DFT results

Compound; Symmetry; System; Functional; Result; measured
CdSnP2; R3m; +1.5% uniaxial strain along [0001]; PBE; "near-Fermi-level density of states (DOS, window half-width ≈ 0.2 eV) 0.137 states/eV per atom; Fermi-surface average of vF 3.202 10⁵ m/s; strain energy 1.525 meV atom⁻¹; uniaxial stress σ (positive in tension) 1.172 GPa"; -
HfSiSe4; P-4m2; -; PBE; near-Fermi-level density of states (DOS, window half-width ≈ 0.2 eV) 0.169 states/eV per atom; -
hcp elemental tantalum; P63/mmc; -; PBEsol; "near-Fermi-level density of states (DOS, window half-width ≈ 0.2 eV) 1.242 states/eV per atom; Fermi-surface average of vF 4.998 10⁵ m/s"; -
face-centered cubic iridium; -; -; r2SCAN; "near-Fermi-level density of states (DOS, window half-width ≈ 0.2 eV) 0.910 states/eV per atom; Fermi-surface average of vF 7.916 10⁵ m/s; direction-averaged Drude plasma frequency 10.60 eV; orientationally averaged ρλ figure of merit 3.755 10⁻¹⁶ Ω m²"; Ir (Fm-3m): product of resistivity and mean free path = 3.8 10⁻¹⁶ Ω m² (film, 295 K, by Fuchs' model, Fuchs-Sondheimer fit of resistivity against thickness)
MgTaOs2C4 (magnesium tantalum osmium carbide); P4mm; -; r2SCAN; near-Fermi-level density of states (DOS, window half-width ≈ 0.2 eV) 0.283 states/eV per atom; -
GaInNAs; R3m; at 4 GPa; rVV10; near-Fermi-level density of states (DOS, window half-width ≈ 0.2 eV) 0.246 states/eV per atom; -
intermetallic AuGa3; Amm2; -; PBE; near-Fermi-level density of states (DOS, window half-width ≈ 0.2 eV) 0.349 states/eV per atom; -
intermetallic Co3Fe; P-6m2; -; PBEsol; "near-Fermi-level density of states (DOS, window half-width ≈ 0.2 eV) 1.032 states/eV per atom; Fermi-surface average of vF 2.619 10⁵ m/s; spin polarization near the Fermi level -66.76 %; max. atomic spin moment ms 2.549 Bohr magnetons"; -